Calculated properties

Compound & Symmetry & Case & Theory & Remark & Result & lab value \\
\hline
LiTlZrF$_6$ & P312 & +1.5% isotropic strain within the (0001) plane & PBEsol0 & - & calculated E$_g$^dir 7.736 eV & - \\
PdSnF$_6$ & R$\bar{3}$m & at the lattice parameters of PdPbF$_6$ & hybrid DFT (HSE06) & - & calculated E$_g$^dir 2.649 eV & - \\
ZrPt2S2Se4 & P3m1 & - & r²SCAN+D3(BJ) & - & lowest zone-center optical phonon frequency (negative if imaginary) 24.36 cm^-1 & - \\
MnRuPdAl & F$\bar{4}$3m & - & mBEEF & not the ground state & total magnetic moment per atom 1.04 Bohr magnetons per atom & - \\
tetragonal CsAgCl$_2$ & - & - & DFT (r2SCAN) & without LO-TO splitting & highest optical phonon frequency at Γ 220 cm^-1 & - \\
SrAgSi$_3$ & I4mm & at the lattice parameters of SrAgGe$_3$ & WC & - & N(E) within ~0.2 eV of E$_F$ 0.277 states/eV per atom & - \\
Sr2Cr3As2O2 & I-4m2 & at 8 GPa & LDA+U & - & N(E) within ~0.2 eV of E$_F$ 0.281 states/eV per atom; spin polarisation near the Fermi level 7.83 %; largest atomic spin magnetic moment 3.748 Bohr magnetons & Sr2Cr3As2O2 (I4/mmm) at ambient pressure: ordered moment = 2.19 μB (for Cr, 4 K, neutron powder diffraction) \\
zinc indium selenide & P$\bar{4}$2m & -2% isotropic strain within the (001) plane & DFT-LDA & - & energy difference ΔE with respect to the unstrained lattice 3.630 meV/atom; mean in-plane normal stress in the tension-positive convention -1.182 GPa & - \\
Ba$_2$Cu$_2$Cd$_2$S$_5$ & C2/m & -2% uniaxial strain parallel to [001] & DFT (PBEsol) & without LO-TO splitting & highest optical phonon frequency at Γ 303 cm^-1 & - \\
MgPt$_2$In & I4/mmm & - & optB88-vdW & - & E$_{form}$ -0.69 eV per atom & - \\
YLu$_5$Ru$_4$In$_2$ & I4/mmm & - & PET-MAD-S 1.6 (machine-learned potential) & - & E$_{form}$ -0.56 eV per atom & - \\
Cd$_4$SnTe$_5$ & I4/mmm & - & r²SCAN+SOC & - & average volume per atom 28.9 Å³/atom & - \\
rhombohedral BTO & - & +2.25% uniaxial strain parallel to [11$\bar{2}$0] & DFT (r2SCAN) & - & calculated E$_g$^dir 3.277 eV & unstrained BaTiO3 (tetragonal, P4mm): smallest direct gap = 3.13 eV (single crystal, 298 K, from k^2 extrapolation, optical absorption edge) \\
Cu$_4$Hg$_2$SiGeS$_8$ & Pm & - & r²SCAN+rVV10 & - & calculated E$_g$^dir 0.571 eV & - \\
Pb$_3$CdSSe$_3$ & Imm2 & +1% isotropic strain within the (001) plane & r²SCAN+rVV10 & without LO-TO splitting & highest optical phonon frequency at Γ 222 cm^-1 & - \\
CdAs$_2$PbO$_6$ & R3 & - & DFT (r2SCAN) & - & average volume per atom 16.9 Å³/atom & - \\